DFT results

r2SCAN predicts that MgRh5 (R32) (-1.2% biaxial strain in the (0001) plane) (remark: without LO-TO splitting) has a top zone-centre optical mode of 331 cm⁻¹.
PBEsol predicts that monoclinic Pb$_{2}$O$_{3}$ (No. 14) ([100] axis strained uniaxially by +1%) (remark: doubtful) has a mean high-frequency relative permittivity of 7.592 and a n$_{avg}$ (long-wavelength limit, mean over directions) of 2.755.
AM05 gives rhombohedral ordered Cd$_{0.4}$Mg$_{0.6}$S$_{0.4}$Te$_{0.6}$ (No. 160) a calculated smallest direct gap of 0.721 eV.
PBEsol predicts that triclinic GaKGeSe$_{3}$S (No. 1) has a polycrystalline P-wave velocity of 2.966 km s⁻¹, a polycrystalline shear wave velocity of 1.676 km s⁻¹ and a Θ$_{D}$ (elastic) of 182.1 K.
PET-MAD-S 1.6 (machine-learned potential) gives Al5P2Sb3 (Imm2) a Θ$_{D}$ (elastic) of 345.4 K.
r2SCAN gives cubic Au$_{6}$BSn$_{2}$ (No. 225) a volumetric mass density of 14.34 g/cc, a mean nearest-neighbour distance of 2.434 Å, a lattice parameter along the a axis of 8.717 Å and an average distance from the Au site to the atoms in its nearest-neighbour shell of 2.249 Å.
HSE06 predicts that orthorhombic NbW$_{3}$C$_{4}$ (No. 35) has an electronic DOS in a window of about ±0.2 eV centered on the Fermi energy of 0.297 states/eV per atom.
r2SCAN gives LaLu3Te4F4 (Imm2) (remark: doubtful) a low-frequency dielectric constant of 26.3.
PBEsol predicts that tetragonal CaC$_{4}$S$_{4}$ (No. 141) (remark: doubtful) has a directionally averaged hole effective mass (harmonic mean) of 1.480 m_e.
r2SCAN gives rhombohedral NiFe$_{7}$ (No. 166) (remark: without LO-TO splitting) a top zone-centre optical mode of 308 cm⁻¹.
MACE-MPA-0 (machine-learned potential) predicts that tetragonal Mg$_{4}$P$_{2}$O (No. 139) has a lowest optical phonon frequency at Γ (imaginary shown as negative) of 52.31 cm⁻¹.
r2SCAN+rVV10 predicts that rhombohedral GaCuCaSr (No. 160) has a V/N of 30.3 Å³/atom.
HSE06 gives Sr3TiAl2O9 (P-3m1) (+1% biaxial strain in the (0001) plane) a calculated band gap E$_{g}$ of 0.00 eV.
PET-OMat-S (machine-learned potential) gives orthorhombic AuPtCoMn (No. 47) (remark: not the ground state) a Voigt–Reuss–Hill shear modulus of 74.15 GPa, a Hill Young's modulus E$_{H}$ of 190.6 GPa, a maximum zone-centre vibrational frequency of the computational cell of 235.7 cm⁻¹, a Poisson's ratio (Voigt–Reuss–Hill average) of 0.285, a polycrystalline P-wave velocity of 4.138 km s⁻¹ and a polycrystalline shear wave velocity of 2.268 km s⁻¹.
HSE06 gives rhombohedral In$_{2}$YRbBr$_{6}$ (No. 146) (using the RbYIn$_{2}$Cl$_{6}$ cell parameters) a calculated band gap E$_{g}$ of 3.21 eV.
In experiments on CoBaSO (Cmcm), the band gap is 1.3 eV (single crystal, 295 K, optical conductivity from reflectance). HSEsol predicts that monoclinic CoBaSO (No. 11) has a calculated band gap E$_{g}$ of 3.05 eV.
PBEsol gives Ga2SbTe3Se (Cm) an enthalpy of formation of -0.18 eV atom⁻¹.
HSE06 gives trigonal ordered Mg$_{0.5}$Zn$_{0.5}$S$_{0.75}$Te$_{0.25}$ (No. 156) (at 4 gigapascals) a calculated band gap E$_{g}$ of 1.16 eV.
HSE06 predicts that rhombohedral Ba$_{4}$N$_{2}$HCl (No. 166) has an elastic modulus C$_{13}$ of 21.87 GPa, an elastic modulus C$_{33}$ of 65.17 GPa, an elastic modulus C$_{44}$ of 19.19 GPa, a Poisson's ratio (Voigt–Reuss–Hill average) of 0.280, a polycrystalline P-wave velocity of 3.635 km s⁻¹ and a polycrystalline shear wave velocity of 2.011 km s⁻¹.
HSE06+D3(BJ) gives orthorhombic SiS (No. 36) ((010) biaxial strain, ε = +2%) (remark: doubtful) a calculated smallest direct gap of 0.724 eV.
PBEsol gives trigonal SnGeSi$_{4}$ (No. 156) (at 4 gigapascals) a V/N of 21.6 Å³/atom.
AFQMC gives rhombohedral ordered Rb$_{0.5}$K$_{0.5}$H (No. 160) a cohesive energy of 1.818 eV atom⁻¹.
PBEsol predicts that tetragonal CaLi$_{2}$OSe (No. 123) has a directionally averaged hole effective mass (harmonic mean) of 0.648 m_e, a Voigt–Reuss–Hill shear modulus of 47.07 GPa, a Hill Young's modulus E$_{H}$ of 113.6 GPa, an elastic modulus C$_{11}$ of 112.4 GPa and an elastic modulus C$_{12}$ of 52.86 GPa.
HSE06 predicts that chalcopyrite CdGeP$_{2}$ (-3% biaxial (110) strain at constant perpendicular cell length) has a mean nearest-neighbour distance of 2.342 Å, a shortest Ge nearest-neighbour distance of 2.288 Å and a longest Ge–neighbour distance in the first coordination sphere of 2.299 Å.
mBEEF gives K3In2Br5 (I4/mmm) an enthalpy of formation of -1.54 eV atom⁻¹.
r2SCAN gives Sr2Au (I4/mmm) a lattice parameter along the a axis of 3.878 Å, a lattice parameter c of 14.33 Å, a volumetric mass density of 5.738 g/cc and a mean nearest-neighbour distance of 3.288 Å.
B3LYP predicts that rhombohedral C$_{5}$P$_{4}$ (No. 161) (at 1 gigapascals) has a calculated band gap E$_{g}$ of 3.57 eV.
WC predicts that tetragonal Cu$_{2}$La$_{4}$O (No. 139) has an electronic DOS in a window of about ±0.2 eV centered on the Fermi energy of 0.833 states/eV per atom.
r2SCAN gives tetragonal PdTiZr (No. 123) an electronic DOS in a window of about ±0.2 eV centered on the Fermi energy of 0.687 states/eV per atom, a Drude ħω_p (rms average over x, y and z) of 3.819 eV, an intraband plasma frequency ω$_{p}$ (E ∥ ab) of 4.088 eV, an intraband plasma frequency ω$_{p}$ (E ∥ c) of 3.216 eV, a direction-averaged resistivity scaling figure of merit (ρ$_{0λ}$) of 14.05 10⁻¹⁶ Ω m² and an in-plane ρλ product of 12.26 10⁻¹⁶ Ω m².
HSE06 predicts that monoclinic Ge$_{7}$S$_{2}$Se$_{2}$Te$_{3}$ (No. 12) has a calculated band gap E$_{g}$ of 0.40 eV.
AFQMC predicts that tetragonal Ga$_{2}$CO (No. 115) has a cohesive energy of 4.784 eV atom⁻¹.
PBEsol+SOC gives Cs3ClBr2 (P-3m1) an elastic modulus C$_{33}$ of 17.57 GPa, an elastic modulus C$_{44}$ of 10.01 GPa, a Poisson's ratio (Voigt–Reuss–Hill average) of 0.304, a polycrystalline P-wave velocity of 2.395 km s⁻¹, a polycrystalline shear wave velocity of 1.270 km s⁻¹ and a Θ$_{D}$ (elastic) of 119.2 K.